DFT results

| compound | symmetry | case | method | remark | calculated direct band gap [eV] | measured |
|---|---|---|---|---|---|---|
| monoclinic Ta$_{2}$NbVO$_{10}$ | Pm | - | DFT-PBEsol | - | 1.665 | - |
| trigonal WMoSSe$_{3}$ | P3m1 | - | DFT-PBE | - | 0.791 | - |
| cubic Sr$_{2}$AlBiO$_{6}$ | Fm$\bar{3}$m | at p = 6 GPa | DFT-r2SCAN | doubtful | 1.168 | - |
| monoclinic In$_{3}$AlP$_{2}$As$_{2}$ | Cm | biaxially strained by +2% in the (001) plane | DFT-PBEsol | - | 0.358 | - |
| GeBiSbTe4 | - | sheet | DFT-PBEsol | - | 0.617 | - |
| orthorhombic BaTiO$_{3}$ | Amm2 | at p = 9 GPa | GW (G0W0@LDA) | - | 3.815 | BaTiO3 (tetragonal, P4mm) at ambient pressure: smallest direct gap 3.05 eV (single crystal, 298 K, from k^2 extrapolation, optical absorption edge) |
| 1T-SnS$_{2}$ | - | biaxially strained by -1.2% in the (0001) plane | HSE06@PBE | - | 2.704 | unstrained SnS2 (CdI2 type (C6), P-3m1): smallest direct gap 2.88 eV (direct transition, optical absorption) |
| 2H-ZnSe | - | biaxially strained by +2% in the (0001) plane | HSE06@PBE | - | 2.277 | unstrained ZnSe (P63mc): band gap 2.79 eV (single crystal, 295 K, photoconductivity maximum) |
| HfSiC2 | P63mc | - | GLLB-SC | - | 2.236 | - |
| orthorhombic GeSiO$_{4}$ | Cmmm | - | PBE0@PBE | - | 5.811 | - |
| trigonal Sc$_{2}$CS | P3m1 | - | DFT-r2SCAN | - | 1.575 | - |
| trigonal Mo$_{2}$S$_{3}$Se | P3m1 | - | HSE06@PBE | - | 1.565 | - |
| tetragonal PbTiO$_{3}$ | P4mm | - | DFT-PBE | doubtful: it relaxed to a cell whose proportions differ from the given one's by over 8% | 2.781 | - |
| orthorhombic PbSnO$_{3}$ | Amm2 | - | HSE06@PBE | - | 3.436 | PbSnO3 (Fd-3m): band gap 2.8 eV (powder, UV-vis diffuse reflectance) |
| monoclinic SnGe$_{3}$Te$_{4}$ | Cm | - | DFT-HSE06 | - | 0.487 | - |
| monoclinic ZrSn$_{2}$PtSe$_{8}$ | C2/m | strained +1.5% in shear between [001] and [010] | DFT-r2SCAN | - | 0.451 | - |